Calculated properties

According to hybrid DFT (HSE06), FeGaO₄ (I4₁md, #109) has a computed band gap E_g of 0.7 eV.
According to hybrid DFT (HSE06), Zn₂In₂As₂SeS (Pm, #6) (+3.38% shear strain between [100] and [010]) has a computed band gap E_g of 0.9 eV.
According to r2SCAN+D3(BJ), TaMoS₂Te₂ (R3m, #160) has a computed band gap E_g of 0.0 eV.
According to hybrid DFT (HSE06), beta-SnS has a computed band gap E_g of 0.6 eV. Experiment gives SnS (orthorhombic (GeS-type, Pnma)) a band gap of 1.16 eV (single crystal, 20 K, x-polarised optical absorption).
According to DFT (r2SCAN), ZrTi₇Au₂Ag₂ (I4mm, #107) (+2.25% biaxial strain in the (001) plane) has a computed band gap E_g of 0.0 eV.
According to r2SCAN-L, sudovikovite (PtSe₂) (+3.38% shear strain between [1-100] and [11-20]) has a computed band gap E_g of 0.0 eV. When PtSe2 (1T, P-3m1) is measured, the band gap is 0.62 eV (film, bilayer, scanning tunneling spectroscopy).
According to DFT (PBEsol), NbIr₃Ga₂ (P4/mmm, #123) (at 5 GPa) has a computed band gap E_g of 0.0 eV.
According to sX-LDA, wurtzite-stannite Cu₂CdGeS₄ (+1.6% uniaxial strain along [001], other dimensions held) has a computed band gap E_g of 1.8 eV. Experimentally, unstrained Cu2CdGeS4 (orthorhombic, Pmn21) has a band gap of 2.05 eV.